Calculations on rhombohedral GeTe with PET-OMat-S (machine-learned potential) yield a volume of 28.3 Å³ per atom. In the lab, GeTe (Fm-3m) shows a volume of 26.81 Å³/atom (diffraction).
Calculations on Hf2TiZrO8 (P-42m, #111) with MS2 yield a volume of 10.7 Å³ per atom.
Calculations on In4SeS3 (Pm, #6) with DFT-PBE yield a volume of 26.8 Å³ per atom.
Calculations on Cr2VTe4 (C2/m) with DFT-PBE yield a volume of 24.5 Å³ per atom.
With GFN1-xTB (tight binding), we obtain for CuAgCl2 (P-4m2, #115) a volume of 23.8 Å³ per atom.
With PET-OMAD-S+D3(BJ) (machine-learned potential), we obtain for P-Cu2WS4 a volume of 19.5 Å³ per atom.
With DFT-PBE, we obtain for BaSrCa2F8 (P2/m, #10) a volume of 16.0 Å³ per atom.
Calculations on GeSi5N8 (Pm) with DFT-PBE yield a volume of 11.0 Å³ per atom.
Calculations on AgTe3 (Im-3m, #229) with r²SCAN+D4 yield a volume of 28.1 Å³ per atom. In experiments on AgTe3 (R3m), the volume is 28.44 Å³/atom (diffraction).
With MACE-MPA-0 (machine-learned potential), we obtain for Cd2Mg8S8TeSe (Pm, #6) a volume of 25.3 Å³ per atom.
Calculations on FeTi2S2Se2 (C2/m, #12) with MACE-MPA-0 (machine-learned potential) yield a volume of 17.4 Å³ per atom.
With WC, we obtain for NaTaO3 (R3c, #161) a volume of 11.9 Å³ per atom. In the lab, NaTaO3 (Pnma) shows a volume of 12.54 Å³/atom (diffraction).
With CHGNet 0.3.0 (machine-learned potential), we obtain for NbPS (Immm, #71) a volume of 16.5 Å³ per atom. Measurements on it find a volume of 16.08 Å³/atom (diffraction).
With DFT-PBEsol, we obtain for tetragonal WSi2 (I4/mmm) a volume of 13.4 Å³ per atom. Measurements on WSi2 (I4/mmm) find a volume of 13.48 Å³/atom (diffraction).
Calculations on Mg5CdSeTe5 (Cm, #8) with DFT-PBEsol yield a volume of 32.3 Å³ per atom.
With MACE-MPA-0 (machine-learned potential), we obtain for Ba2SrCa3Hg4 (Pm, #6) a volume of 36.0 Å³ per atom.